## CsSnF3 (Pm-3m)
PET-MAD-S 1.6 (machine-learned potential) results
average volume per atom: 21.1 A^3/atom
measured: CsSnF3 (P21/c): volume = 22.72 Å³/atom (296 K, diffraction)

## Ru2CoNiSi8 (Cm), +2% uniaxial strain along [010]
PET-OMat-S (machine-learned potential) results
average volume per atom: 14.0 A^3/atom